Simulation summary

| Compound | Symmetry | Case | Method | Remark | Result | experimental value |
|---|---|---|---|---|---|---|
| rock-salt SrSe | Fm-3m | As substituting for Se, 1 in 16 | DFT (r2SCAN) | - | lattice constant a 6.284 Å; mean distance from the doped site to its 6 nearest neighbours 3.159 Å; change in volume per atom 0.271 % | - |
| ordered InP0.6Sb0.4(11-20) | No. 160 | 4.3 Å thin film | DFT-PBE | doubtful: it includes the strain energy of another functional's geometry | surface energy 0.32 J/m2 | - |
| ZrTiS4 | P21/m | (010) surface, 3.7 Å film | PET-OMAD-S (machine-learned potential) | - | surface energy 0.40 J/m2 | - |
| Ge2Sb2Se5 | No. 164 | two-dimensional structure, 2 monolayers | DFT (LDA) | - | electron affinity 4.98 eV | - |
| CsBiF6 | R-3 | - | DFT-PBEsol | - | lattice constant a 8.025 Å; lattice constant c 8.178 Å; density 4.979 g/cm³; mean distance to the nearest neighbour 2.151 Å; shortest distance between two atoms 2.015 Å | a = 7.93, c = 8.27 Å (powder) |
| ScInO3 | R-3 | (0001) surface, 4.7 Å film | r²SCAN+rVV10 | - | surface energy 1.62 J/m2 | - |
| ZnTe (zinc telluride) | - | (110) facet, 17.5 Å thin film | DFT-PBE | - | ionization energy 5.17 eV | ionisation energy = 5.76 eV ((110) face) |
| ordered CdS0.75Se0.25(11-20) | No. 156 | 6.4 Å thin film | AM05 | doubtful: it includes the strain energy of another functional's geometry | surface energy 0.35 J/m2 | - |